First-principles data

Q: What does SOGGA11 give for MnPt4Zn in P4/mmm (remark: not the ground state)?
A: The formation energy per atom is -0.3 eV per atom.

Task: estimate the r2SCAN meta-GGA result for Ga4Nb3O16Ta in C2 (-3.6% axial strain in the [001] direction).
Answer: electron effective mass m* 1.26 mₑ

Q: What does r2SCAN meta-GGA give for orthorhombic Re2U (+3% (001) biaxial strain)?
A: The largest U–ligand distance in the first coordination shell is 2.634 Å and the strain perpendicular to the (001) plane is -3.391 %.

Task: estimate the HSE06 hybrid DFT result for corundum-type O3V2 in R-3c (remark: doubtful).
Answer: theoretical band gap 0.7 eV
In experiments on O3V2 (monoclinic, antiferromagnetic insulator, C2/c), the band gap is 0.75 eV (single crystal, optical conductivity).

Q: What does HSE06 hybrid DFT give for F6In2V in C2/m (AFM stacking of FM (001) layers)?
A: The maximum site-projected spin moment is 1.029 μ_B.

Q: What does rMS-RPBEl give for Au2Mg2Sn2Sr in R-3m?
A: The volume per atom is 24 A^3/atom.

Task: estimate the GGA-PBEsol result for PtHg4Cu3 in Pmmm.
Answer: lowest optical phonon frequency at Γ (imaginary shown as negative) 12.34 cm⁻¹

Task: estimate the r2SCAN meta-GGA result for Y4SeS3 in Cmmm.
Answer: volume per atom 22 A^3/atom

Task: estimate the GW (G₀W₀@PBE) result for Ga2AlAs3 in I-4m2 (+2.4% biaxial strain in the (001) plane).
Answer: theoretical band gap 1.3 eV

Task: estimate the r²SCAN+rVV10 result for As2BiInSe2Te4 in Pm (-1.5% (001) biaxial strain).
Answer: volume per atom 29 A^3/atom

Task: estimate the GGA-PBEsol result for CeCs2I6 in P-3m1.
Answer: volume per atom 45 A^3/atom

Q: What does r2SCAN meta-GGA give for Rh4Co5 in I4/mmm?
A: The crystallographic density D_x is 10.39 g cm⁻³, the average nearest-neighbor distance is 2.566 Å, the lattice parameter along the a axis is 7.922 Å, the lattice parameter c is 3.598 Å and the average of the 12 shortest interatomic distances from the Co site is 2.602 Å.

Task: estimate the TASK result for C14H24Si2 in C2/m.
Answer: theoretical band gap 5.6 eV

Task: estimate the r2SCAN meta-GGA result for Cl6PdRa in R-3m.
Answer: theoretical band gap 0.9 eV

Q: What does RS-DDH give for C24H16F4I2N2 in P-1 (uniaxial ε_[010] = +2.4%, ε_⊥ = 0)?
A: The theoretical E_g^dir is 5.451 eV.

Task: estimate the r2SCAN meta-GGA result for MnPd4Pt in C2/m (+2% (001) biaxial strain).
Answer: net magnetization 0.0 μB per atom